Computed values

Compound; Space group; Case; observed; Theory; Remark; Result
cubic LiLuNiSn; #216; -; -; SevenNet-l3i5 (machine-learned potential); -; "shear modulus (Hill average) 39.99 GPa; Young's modulus (Hill average) 105.3 GPa; elastic constant C11 131.6 GPa; elastic constant C12 77.75 GPa; elastic constant C44 52.17 GPa; Poisson's ratio (Hill average) 0.317"
monoclinic MgCdSeTe; #9; -; -; DFT-r2SCAN; -; static permittivity 8.6
Cd3Hg3Se2Te3S; Cm; -; -; DFT-PBEsol; -; "transverse speed of sound in a polycrystal 1.418 km/s; elastic Debye temperature 151.9 K"
Pb4SO3; Pm; -; -; r2SCAN+rVV10; -; energy of formation -0.98 eV/atom
T′-La2CuO4; I4/mmm; +2% biaxial strain in the (110) plane; unstrained La2CuO4 (Cmce): volume 13.63 Å³/atom (diffraction); DFT (LDA); -; volume 14.3 Å³/atom
tetragonal SrMn2Sn2; #139; -; -; DFT-HSE06; -; energy of formation -0.40 eV/atom
ZrTi2B6; R-3m; -; -; PET-OMat-S (machine-learned potential); -; "elastic constant C44 240.2 GPa; Poisson's ratio (Hill average) 0.132; longitudinal speed of sound in a polycrystal 10.32 km/s; transverse speed of sound in a polycrystal 6.721 km/s; elastic Debye temperature 1047 K"
tetragonal K3Cd2Cl7; #139; cell parameters taken from Rb3Cd2Cl7; -; DFT-PBEsol; -; lowest optical phonon at the zone centre (negative if imaginary) -31.92 cm⁻¹
monoclinic Na2LaYSe4; #10; -; -; DFT-PBEsol; -; energy of formation -1.71 eV/atom
cubic Nb3Pd; #223; -; -; rSCAN; -; density of states within about 0.2 eV of the Fermi level 1.123 states/eV per atom
ε-Ti2N; #136; (110) in-plane biaxial strain of -3%, no out-of-plane cell relaxation; -; MACE-MPA-0 (machine-learned potential); -; "energy relative to the unstrained cell 40.22 meV/atom; mean in-plane stress, positive in tension -18.95 GPa"
tetragonal Mo2NiSi2; #127; -; -; DFT-PBEsol; -; lowest optical phonon at the zone centre (negative if imaginary) 133.5 cm⁻¹
hexagonal K2SeS; #186; -; -; DFT-r2SCAN; -; "mean electronic relative permittivity 3.373; long-wavelength refractive index (mean over directions) 1.837"
tetragonal ZrCo2As2; #139; -; -; DFT-r2SCAN; without LO-TO splitting; top optical phonon 322 cm-1
rhombohedral Lu2BiPO6; #160; -; -; r2SCAN+rVV10; -; mean electron mass 0.89 m_e
cubic Sc4P3N; #221; -; -; DFT-r2SCAN; -; highest zone-centre vibration of the computed cell 381.9 cm⁻¹
rhombohedral Mg3ZnSeTe3; #160; -; -; DFT-r2SCAN; -; hole mass (harmonic mean over directions) 0.398 m_e
orthorhombic Rh2CdCu3; #65; -; -; DFT-PBEsol; -; theoretical band gap 0.00 eV
SrCa2Zr3N6; C2/m; -; -; DFT-HSE06; -; theoretical band gap 1.33 eV
orthorhombic NbTiSi; #69; -; -; DFT-HSE06; -; volume 15.7 Å³/atom
Ba2AuO2Br; R-3m; -; -; BEEF-vdW; doubtful; hole mass (harmonic mean over directions) 4.926 m_e
trigonal WRe2O8; #164; -; -; r2SCAN+rVV10; -; "density 6.875 g/cm³; mean distance to the nearest neighbour 1.783 Å; lattice constant a 5.613 Å; lattice constant c 6.057 Å"
CuGa2AsS2; I-4m2; -; -; PET-MAD-S 1.6 (machine-learned potential); -; volume 20.1 Å³/atom
tetragonal Ca3STe2; #139; -; -; DFT-r2SCAN; -; lowest optical phonon at the zone centre (negative if imaginary) 55.81 cm⁻¹